Within r²SCAN+D3(BJ), ordered In0.5Ga0.5Se in R3m, rhombohedral is found to have a length of lattice vector a of 3.880 angstrom, a c lattice constant of 24.71 angstrom, a calculated density of 5.295 g/cc, an average nearest-neighbor distance ⟨dNN⟩ of 2.555 angstrom, a minimum first-shell distance around In of 2.612 angstrom and a largest In–ligand distance in the first coordination shell of 2.613 angstrom.
B2SbP in P-4m2, tetragonal was studied in PET-OMat-S (machine-learned potential), where its Voigt–Reuss–Hill shear modulus equals 100.8 GPa, its Young's modulus E in the Hill approximation equals 235.6 GPa, its elastic constant C11 equals 259.3 GPa, its elastic constant C12 equals 31.93 GPa, its elastic constant C13 equals 66.36 GPa and its elastic constant C33 equals 220.4 GPa.
Measurements on unstrained Al2Cu (I4/mcm) find a volume of 14.96 Å³/atom (diffraction). Al2Cu in C2/m, monoclinic (-0.5% (001) biaxial strain) was studied in DFT-r2SCAN, where its V/N equals 14.1 Å³/atom.
Within GFN1-xTB (tight binding), a nanosheet of niobium diselenide (+1.5% in-plane biaxial strain) is found to have a computed bandgap of 0.00 eV.